First-principles data

Formula  Symmetry  System  measured  Method  net magnetization [μB per atom]
VRuPtAu  Pmmm  -1.5% biaxial strain in the (100) plane  -  SOGGA  0.12
Ge2MnSe4  R-3m  at 3 GPa  -  SOGGA  0.47
MoW2Mn6Pt3  C2/m  -  -  SOGGA11  0.39
Fe3Ge  Pm-3m  -1% uniaxial strain along [111]  unstrained Fe3Ge (Pm-3m): net moment 1.65 μB/atom (by magnetisation measurements)  BEEF-vdW  1.64